Calculated properties

| Compound | Space group | System | Theory | Remark | Result | expt. |
|---|---|---|---|---|---|---|
| Li2PdIn | F-43m | - | GGA-PBE | - | average volume per atom 16.4 Å^3/atom | - |
| Fe7CoPtNi5 | P4mm | - | EAM (force field) | - | lowest optical phonon frequency at Γ (imaginary shown as negative) 40.24 cm-1 | - |
| WRuC | R3m | - | r²SCAN | - | average volume per atom 11.7 Å^3/atom | - |
| PbSiC2 | P3m1 | on the lattice of SnSiC2 | GGA-PBE | - | electron effective mass m* 0.44 m_e | - |
| ordered Mg0.75Zn0.25O | P-43m | -1% (001) biaxial strain | GGA-PBE | - | calculated minimum direct energy gap 2.652 eV | - |
| rock-salt NbC | - | - | GGA-PBEsol | - | average volume per atom 11.0 Å^3/atom | volume = 11.16 Å³/atom (diffraction) |
| In4PAsSb2 | P3m1 | ε_biax = -2.25% in the (0001) plane, all other strains zero | GGA-PBEsol | - | calculated E_gap 0.00 eV | - |
| Pb2YNbO6 | Fm-3m | - | r²SCAN | without LO-TO splitting | maximum zone-center phonon frequency (no LO-TO splitting) 845 cm-1 | - |
| KCoF3 | P4/mmm | +1.6% uniaxial deformation along [110], cell otherwise fixed | GGA-PBEsol | - | maximum local spin moment 2.525 μ_B; uniaxial stress (tension positive) 2.010 GPa | unstrained KCoF3 (P4/mmm): ordered moment = 3.33 μB (powder, for Co, neutron diffraction) |
| cubic perovskite SrTiO3 | - | shear strain of +0.75% between the [110] and [001] directions | rigid-ion Morse (force field) | - | lowest optical phonon frequency at Γ (imaginary shown as negative) 166.6 cm-1 | - |
| ordered ZnSe0.5Te0.5 | R3m | [0001] axis strained uniaxially by +1% | Stillinger-Weber (force field) | - | ΔE vs. the undeformed cell 0.760 meV/atom; uniaxial stress (tension positive) 0.922 GPa | - |
| SbSe2 | C2/c | - | HSE06@PBE | doubtful: the step to a band edge, which was taken from another method's bands, may not hold here | calculated minimum direct energy gap 0.678 eV | - |